DFT results

InBNSb (P3m1) by MACE-MPA-0 (machine-learned potential) -> cell volume per atom 18.5 Å³ per atom
CaMnSO2 (P4/mmm) by LDA -> cell volume per atom 12.7 Å³ per atom
In3AlAsSb3 (R3m) by PBE+D4 -> cell volume per atom 25.5 Å³ per atom
In2AlSb2As (P3m1) by PBE -> cell volume per atom 32.2 Å³ per atom
In2GaAl2P5 (R3m), uniaxial [1-100] strain of +2.4% by SevenNet-l3i5 (machine-learned potential) -> cell volume per atom 23.2 Å³ per atom
CoPdSi2 (Pmn21) by PBE -> cell volume per atom 13.4 Å³ per atom
Pb3ZnS4 (R-3m) by PET-MAD-S 1.6 (machine-learned potential) -> cell volume per atom 23.8 Å³ per atom
ordered Hf0.5Zr0.5Br4 (P2) by PET-MAD-S 1.6+D3(BJ) (machine-learned potential) -> cell volume per atom 32.1 Å³ per atom
SiO2 (silica) (C2), 5 GPa by PBE -> cell volume per atom 15.8 Å³ per atom [observed: SiO2 (P3121) at ambient pressure: volume = 12.62 Å³/atom (diffraction)]
hexagonal tungsten trioxide (P6/mmm) by PET-OMAD-S (machine-learned potential) -> cell volume per atom 15.0 Å³ per atom [observed: volume = 14.99 Å³/atom (diffraction)]
Li6SiMoO8 (Pm), -1.5% biaxial strain in the (001) plane by PBE -> cell volume per atom 10.6 Å³ per atom
Ag2BiNbO6 (R-3), at 2 GPa by r2SCAN -> cell volume per atom 12.6 Å³ per atom
Al3Ni2 (R-3m) by PET-OMat-S (machine-learned potential) -> cell volume per atom 13.6 Å³ per atom
Na2O (sodium oxide) (Pn-3m) by rSCAN -> cell volume per atom 20.8 Å³ per atom [observed: Na2O (Fm-3m): volume = 14.25 Å³/atom (diffraction)]
HfTaTi2O8 (Pmmm), +0.5% (001) biaxial strain by r2SCAN -> cell volume per atom 11.5 Å³ per atom
WRe2 (Fmmm) by SevenNet-0 (machine-learned potential) -> cell volume per atom 15.4 Å³ per atom